Computed values

According to DFT (LDA), face-centered cubic Co(111) surface (12.2 Å film) has an average DOS within approximately ±0.2 eV of the Fermi level of 1.020 states/eV per atom, a spin polarisation near the Fermi level of -67.98 % and a max. atomic spin moment ms of 1.717 μB.

According to DFT (PBE), BiSb₃SeTe₅(010) surface (Cm) (8.5 Å film) has an E_vac − E_CBM of 4.08 eV.

According to DFT (r2SCAN), Fe at the Pt position (FePt) (4-fold site) in Pt₂Pd₄GeSi₂ (Amm2) (1 in 8) has an average DOS within approximately ±0.4 eV of the Fermi level of 0.237 states/eV per atom, a spin polarisation near the Fermi level of -12.29 %, a total magnetic moment per cell of 2.257 μB and a max. atomic spin moment ms of 2.268 μB.

According to DFT (PBE), ferroelectric LiNbO₃ (R3c) (remark: doubtful: it includes the strain energy of another functional's geometry) has a ΔEf of -2.52 eV per atom. As measured, it has a formation enthalpy of -1342 kJ/mol (rhombohedral, powder, 298 K, oxide melt solution calorimetry with thermochemical cycle).

At the DFT (PBE) level, cubic ZrN(110) surface (4.8 Å film) shows a workfunction of 3.06 eV. As measured, ZrN (Fm-3m) has a work function of 3.9 eV.

At the DFT (PBEsol) level, TaW₂(001) surface (Fmmm) (6.7 Å film) shows a nearest-neighbor distance averaged over all atoms of 2.741 angstrom, an extent of the slab's atomic coordinates along the surface normal of 4.463 angstrom and a shortest interatomic distance of 2.741 angstrom.

At the HSE06@PBE level, Sn2SiGeO8 (Immm) shows a theoretical VBM–CBM gap of 2.90 eV.

At the DFT (PBEsol) level, In₆P₃Sb₂As(010) surface (Cm) (6.5 Å film) shows a surface energy γ of 0.54 J m⁻².

According to DFT (PBEsol), Ru at the vanadium position (Ru_V) in MgCu2-type ZrV₂ (1 in 16) (remark: doubtful) has an average DOS within approximately ±0.4 eV of the Fermi level of 1.510 states/eV per atom.

At the DFT (PBE) level, SnSb (Immm) shows an average DOS within approximately ±0.4 eV of the Fermi level of 0.516 states/eV per atom, a ħω_p (directional average) of 8.625 eV and a ⟨ρλ⟩ (orientational average) of 9.257 10⁻¹⁶ Ω m².

At the DFT (PBE) level, the (11-20) surface of InAlN2 (R3m) (8.3 Å film) shows a surface energy γ of 1.36 J m⁻².

At the r2SCAN+D3(BJ) level, the (11-20) surface of InAlPSb (R3m) (6.4 Å film) (remark: doubtful: it includes the strain energy of another functional's geometry) shows a surface energy γ of 0.80 J m⁻².

According to PBE+D3(BJ), As₄P₃I₃ (Cm) has a cell parameter a of 14.16 angstrom, a cell parameter along the b axis of 3.696 angstrom, a lattice parameter c of 10.07 angstrom, a theoretical density of 4.885 g/cm³, a nearest-neighbor distance averaged over all atoms of 2.465 angstrom and a β angle of the conventional unit cell of 93.92 °.

At the DFT (PBE) level, the (100) surface of PtBi2 (I4/mmm) (6.8 Å film) shows a nearest-neighbor distance averaged over all atoms of 2.803 angstrom, an extent of the slab's atomic coordinates along the surface normal of 4.841 angstrom and a shortest interatomic distance of 2.756 angstrom.

At the HSE06@PBE level, the (11-20) surface of GaAlN2 (P3m1) (9.5 Å film) shows an ionization energy of 6.71 eV.

According to PET-OMat-S (machine-learned potential), CaMgGe₂Si₂(112̄0) surface (R3m) (5.8 Å film) has a surface energy γ of 0.71 J m⁻².